Calculated properties

When Ni2Fe3Co2 in Imm2 is calculated with hybrid DFT (HSE06), the density of states within about 0.2 eV of the Fermi level is 0.350 states/eV per atom, the spin polarisation near the Fermi level is -37.75 % and the largest spin moment on one atom is 3.188 μB.
Experimentally, Ge (Fd-3m) has a highest zone-centre phonon of 301 cm⁻¹ (Raman spectroscopy). When BC8 germanium is calculated with Tersoff (force field) (remark: without LO-TO splitting), the highest zone-center phonon frequency is 300 cm-1.
We ran rev-vdW-DF2 on NbWMoSe6 in Cm (biaxially strained by -3% in the (010) plane) and found that its theoretical band gap is 0.00 eV.
We ran hybrid DFT (HSE06) on Na2CaHfTe4 in P2/m ((010) biaxial strain, ε_∥ = +2%, ε_⊥ = 0) and found that its theoretical band gap is 0.90 eV.
We ran DFT (PBEsol) on MnFe5Pt6 in Cmmm (on the lattice of MnFe5Ni6) (remark: doubtful) and found that its bulk modulus is 435 GPa.
When YNi2TaO6 in R3 is calculated with DFT (r2SCAN), the shear modulus (Hill average) is 69.35 GPa, the Young's modulus (Hill average) is 182.9 GPa, the elastic constant C11 is 272.4 GPa, the elastic constant C12 is 140.5 GPa and the elastic constant C13 is 118.2 GPa.
When Mg5Ni6Al in Immm (same cell size and shape as Mg5Pt6Al) is calculated with r2SCAN+rVV10, the density of states within about 0.4 eV of the Fermi level is 0.459 states/eV per atom.
We ran DFT (PBEsol) on K2PdF3Br in Amm2 and found that its theoretical band gap is 0.99 eV.